Simulation summary

Task: estimate the HSE06 result for RbCrF₆ (R3̄, #148) (-1.2% (0001) biaxial strain) (remark: without LO-TO splitting).
Answer: highest phonon wavenumber at q = 0 (without LO–TO splitting) 684 cm-1

As measured, unstrained Te (hexagonal (trigonal) tellurium, P3121) has a highest zone-centre phonon of 141.1 cm⁻¹ (Raman).
Task: estimate the r2SCAN result for Te (tellurium) (P3₁21, #152) (uniaxial [0001] strain of -1%) (remark: without LO-TO splitting).
Answer: highest phonon wavenumber at q = 0 (without LO–TO splitting) 145 cm-1

Task: estimate the PBEsol result for GaAl6BN8 (P-4m2) (+1% biaxial strain in the (001) plane) (remark: without LO-TO splitting).
Answer: highest phonon wavenumber at q = 0 (without LO–TO splitting) 812 cm-1

Q: What does r2SCAN give for HgZn₄STe₄ (I4̄, #82) (remark: without LO-TO splitting)?
A: The highest phonon wavenumber at q = 0 (without LO–TO splitting) is 277 cm-1.